| crystal | case | theory | remark | highest-frequency Γ mode without LO–TO splitting [cm-1] | measured |
|---|---|---|---|---|---|
| stishovite (silica) | uniaxially strained by -1.2% along [110] | GGA-PBEsol | without LO-TO splitting | 941 | unstrained SiO2 (P42/mnm): highest zone-centre phonon 966.2 cm⁻¹ (Raman) |